{"compound": "Cu2ZnSiS4", "space_group": "Pc", "method": "hybrid DFT (HSE06)", "calculated band gap [eV]": 3.05, "experiment": "Cu2ZnSiS4 (orthorhombic, wurtzite-derived, Pmn21): band gap 3.25 eV"}
{"compound": "lithium thioantimonate", "space_group": "I-42m", "method": "vdW-DF3-opt1", "formation energy [eV/atom]": -0.96}
{"compound": "ZnGa2SiN4", "space_group": "I-42m", "system": "cell parameters taken from ZnIn2SiN4", "method": "evGW0@PBEsol", "calculated smallest direct gap [eV]": 2.754}
{"compound": "InGaAl2O6", "space_group": "R-3", "system": "under uniaxial strain of -0.5% in the [0001] direction", "method": "PET-OMAD-S (machine-learned potential)", "volume [Å³/atom]": 10.6}
{"compound": "Hf3N", "space_group": "R-3c", "method": "BLYP", "formation energy [eV/atom]": -0.90}
{"compound": "TiInSb", "space_group": "P4/nmm", "method": "PET-OMat-S (machine-learned potential)", "volume [Å³/atom]": 22.2}
{"compound": "Ga3NP2", "space_group": "I-4m2", "system": "-3% uniaxial strain along [001]", "method": "DFT (r2SCAN)", "lattice constant a [Å]": 3.686, "lattice constant c [Å]": 14.80, "density [g/cm³]": 4.707, "mean distance to the nearest neighbour [Å]": 2.186, "shortest distance from N to its first shell of neighbours [Å]": 2.071, "longest distance from N to its first shell of neighbours [Å]": 2.071}
{"compound": "alpha2-trititanium aluminide", "method": "MEAM (force field)", "volume [Å³/atom]": 17.0, "experiment": "volume 16.72 Å³/atom (300 K, diffraction)"}